orthorhombic NiSi (Pnma), -0.8% biaxial strain in the (010) plane by GGA-PBE → D(E) averaged from about 0.2 eV below to about 0.2 eV above EF 0.246 states/eV per atom
Ni2PI (Pmn21) by GGA-PBE → calculated band gap 0.0 eV
Cs2AuInCl6 (Pmn21) by GGA-PBE → ρ 3.913 g/cm^3, average nearest-neighbor distance ⟨dNN⟩ 2.696 Å, unit cell dimension a 4.138 Å, unit cell dimension b 10.39 Å, lattice parameter c 15.59 Å, mean first-shell distance at the Cl site 2.570 Å
WMo6CrN8 (Pm) by DFT-LDA → shortest bond length from N to its first coordination sphere 2.048 Å, longest center-to-vertex distance in the N coordination polyhedron 2.206 Å
SnGeSiS6 (Cc), at 3 GPa by GGA-PBE → average volume per atom 23 Å³ per atom
InN (F-43m), +1% uniaxial strain along [111] by GFN1-xTB (tight binding) → average volume per atom 17 Å³ per atom [expt.: unstrained InN (P63mc): volume 15.39 Å³/atom (diffraction)]
In4PSb3 (P3m1), +1.6% biaxial strain in the (0001) plane by GGA-PBEsol → unit cell dimension a 4.559 Å, lattice parameter c 14.65 Å, ρ 5.386 g/cm^3, average nearest-neighbor distance ⟨dNN⟩ 2.736 Å, shortest bond length from P to its first coordination sphere 2.566 Å, longest center-to-vertex distance in the P coordination polyhedron 2.713 Å
BaFeO3 (Pm-3m), spins alternating (110) planes by HSE → magnetization M 0.0 μB/atom [expt.: BaFeO3 (cubic perovskite, Pm-3m): saturation moment per atom 0.7 μB (powder, in a saturating field, magnetisation)]